Calculated properties

Formula  Space group  System  Functional  Remark  Result  lab value
SnMgO2  -  sheet  HSEsol  -  calculated band gap 3.3 eV  -
PbSi3C4  P3m1  -0.75% uniaxial strain along [11-20]  AM05  doubtful: the gap is so narrow that the bands may be crossed or inverted  calculated band gap 0.1 eV  -
Ga2TiO5  C2/c  +1.6% uniaxial strain along [010]  PBE0  -  calculated band gap 4.6 eV  -
NaAgClBr  R3m  -  PBEsol  -  static dielectric constant 9  -
TaSbBr  -  atomically thin sheet  PBE  -  density of states within about 0.2 eV of the Fermi level 0.599 states/eV per atom  -
ordered Al0.25Ga0.75N  P3m1  -2.25% uniaxial strain along [11-20], other dimensions held  GW (G₀W₀@PBE)  -  calculated smallest direct gap 3.650 eV  Al0.25Ga0.75N (alloy, P63mc): band gap = 3.95 eV (film, 106 nm, 300 K, spectroscopic ellipsometry)
ZrGa3  Pm-3m  -  r2SCAN  doubtful  density of states within about 0.2 eV of the Fermi level 0.451 states/eV per atom; mean Fermi velocity 7.478 10⁵ m/s  -
Cu5NiSn2  Amm2  -1% biaxial strain in the (010) plane  PBEsol  -  calculated band gap 0.0 eV  -
1T-platinum diselenide  P-3m1  at 0.5 GPa  PBE+D3(BJ)  -  resistivity times mean free path, ρλ (in the basal plane) 26.12 10⁻¹⁶ Ω m²; resistivity times mean free path, ρλ (along c) 31.34 10⁻¹⁶ Ω m²  -
VSiC2  P3m1  on the lattice of MoSiC2  PW91  -  magnetic moment 0.1 μB per atom  -
HfPtS4  P2/m  -  PBE+D3(BJ)  -  lattice constant a 5.634 Å; lattice constant b 3.590 Å; lattice constant c 5.862 Å; density 7.034 g/cm³; mean distance to the nearest neighbour 2.441 Å; β of the conventional cell 92.29 °  -
NbSi4C5  R3m  -  PBE  -  density of states within about 0.2 eV of the Fermi level 0.254 states/eV per atom  -
GdYPt2Pb2  R3m  -  PBEsol  -  volume 25 Å³ per atom  -
ordered In0.5Al1.5O3  R32  R3 order with 38% unlike pairs  PBEsol  -  volume 10 Å³ per atom  -
BiSbTe3  Pmc21  -  PBE+D3(BJ)  -  hole mass (harmonic mean over directions) 0.147 m_e  BiSbTe3 (R-3m): hole mass = 0.14 m_e (single crystal, cyclotron mass, field normal to sample surface, p-type metallic sample, Shubnikov-de Haas oscillations)
SnSiO4  P21  -  mBJ  doubtful  hole mass (harmonic mean over directions) 5.615 m_e  -